First-principles data

Formula & Space group & Case & Functional & Result & experiment \\
\hline
niobium titanium germanide NbTiGe$_2$ & No. 65 & (010) face, 9.5 Å slab & DFT-PBEsol & D(E) averaged from about 0.2 eV below to about 0.2 eV above E$_F$ 0.700 states/eV per atom & - \\
WSiC$_2$ & No. 160 & (11-20) face, 9.3 Å slab & DFT-PBEsol & surface energy σ 2.20 J/m2 & - \\
cobalt nickel silicide CoNi$_2$Si$_6$ & No. 164 & manganese substitutional on cobalt ($\mathrm{Mn_{Co}}$), on 1 of 4 sublattice sites & DFT-PBE & cell length a 3.822 Å; c lattice constant 9.366 Å; mean dopant–neighbour distance over the 8 closest atoms 2.318 Å; change in average atomic volume 0.440 % & - \\
LiAu (lithium auride) & No. 166 & - & DFT-PBE & atomic volume 15.2 Å³ per atom & - \\
ordered Mg$_{0.5}$Zn$_{0.5}$Se & No. 156 & - & DFT (r2SCAN) & cell length a 4.103 Å; c lattice constant 6.727 Å & - \\
CaF2-type nickel disilicide & - & platinum substitutional on nickel ($\mathrm{Pt_{Ni}}$), on 1 of 8 sublattice sites & DFT-PBEsol & D(E) averaged from about 0.4 eV below to about 0.4 eV above E$_F$ 0.287 states/eV per atom & - \\
ordered TiGa$_{0.5}$Al$_{0.5}$ & No. 47 & (110) face, 6.9 Å slab & PBEsol+SOC & D(E) averaged from about 0.2 eV below to about 0.2 eV above E$_F$ 1.145 states/eV per atom & - \\
bcc iron & - & - & DFT-PBE & atomic volume 11.3 Å³ per atom & volume = 11.84 Å³/atom (diffraction) \\
titanium molybdenum nitride Ti$_3$MoN$_2$ & No. 44 & - & DFT (LDA) & atomic volume 11.9 Å³ per atom & - \\
rutile SnO2 & P42/mnm & (001) surface, 6.4 Å film & DFT (LDA) & ionization potential (IP) 7.09 eV & SnO2 (rutile, P42/mnm): ionisation energy = 8.5 eV \\
carobbiite (potassium fluoride) & - & (110) face, 5.6 Å slab & PBE+D3(BJ) & ionization potential (IP) 5.44 eV & KF (Fm-3m): ionisation energy = 10.44 eV (photoelectric threshold) \\
Hf$_4$Al$_2$CN & No. 164 & neutral antisite carbon on the nitrogen sublattice ($\mathrm{C_{N}}$), 32-site supercell, all Δμ = 0 relative to the elemental phases & DFT-PBE & E$_f$ 1.23 eV & - \\